DFT results

crystal  symmetry  case  lab value  functional  remark  theoretical band gap E_g [eV]
DyVO4  P21/c, monoclinic  -  DyVO4 (I41/amd): band gap 3.65 eV (powder, diffuse reflectance)  r²SCAN  4f levels left out  3.67
V6C5  Cmmm, orthorhombic  spin polarization neglected  V6C5 (phase not stated): band gap 0 eV (metallic, no gap)  r²SCAN  -  0.00
AlPO4  Pnma  -  AlPO4 (phase not stated): optical gap 8.1 eV  r²SCAN  -  6.13
BaAgSb  I41md, tetragonal  -  -  r2SCAN+rVV10  -  0.37
Rb3AgO(NO3)F  P-6, hexagonal  -  -  HSE06  -  1.99
Mg3Si9B36C  R3m, rhombohedral  -  -  r²SCAN  -  1.22
ScSBr  Pmmn  -  -  HSE06  -  3.08
PdNbO4  I4/mcm, tetragonal  -  -  r²SCAN  -  0.29
WOs9  P63/mmc, hexagonal  -  -  r²SCAN  -  0.00
PdOs2O6  Immm, orthorhombic  -  -  HSE06  -  0.95
Ni3SnO5  P21/m, monoclinic  -  -  r2SCAN+U+rVV10  -  0.89
Pt2GaB2  R-3, rhombohedral  -  -  r²SCAN  -  0.00
YNiSi  P-6m2, hexagonal  -  -  PBEsol  -  0.00
Sb2O5  C2/c, monoclinic  -  Sb2O5 (phase not stated): band gap 3.0 eV (anodic passive film on the metal)  HSE06  -  2.40
K2NiC25N(PF6)F4  P1, triclinic  -  -  HSE06  -  0.32
SrC2  C2/m  -  -  r2SCAN+rVV10  -  2.70
ScReMn2Fe6Ge2  P3m1, trigonal  -  -  rVV10  -  0.00
K2Ba3Nb2Re2O13  Amm2, orthorhombic  -  -  r²SCAN  -  0.75
KAgF3  Pnma, orthorhombic  -  -  HSE06  -  2.07
MgSc2WTe6  C2/m, monoclinic  -  -  r2SCAN+rVV10  without spin-orbit coupling  0.14
Lu2VO5  Pnma, orthorhombic  -  -  r2SCAN+U  -  1.78
NaMn3CrSe5  Ama2, orthorhombic  -  -  HSE06  -  1.40
Sn3O5  P21/c, monoclinic  -  -  r2SCAN+rVV10  -  1.22
KSrTaTcO6  Cmmm  -  -  HSE06  -  2.96
NiRh2Pd2CdZn4  P4/mmm  -  -  HSE06  -  0.00
Sn2VO4  P42/mbc, tetragonal  -  -  HSE06  -  1.45
Nd2Tb4O8(O2)  P2/m, monoclinic  -  -  r2SCAN+rVV10  4f levels left out  4.32
Co3Se4  Cmce, orthorhombic  -  -  r²SCAN  -  0.00
CuMoO4  Cmcm  -  -  r2SCAN+U+rVV10  -  1.04
(NO2)2Zr4(NO3)(PO4)2(OH)F10  P1, triclinic  start: HSE06  -  GW (G0W0 from HSE06)  -  7.61
perovskite CaTcO3  -  -  -  HSE06  -  2.59
CuCrTiO4  C2221, orthorhombic  -  -  r2SCAN+U  -  0.66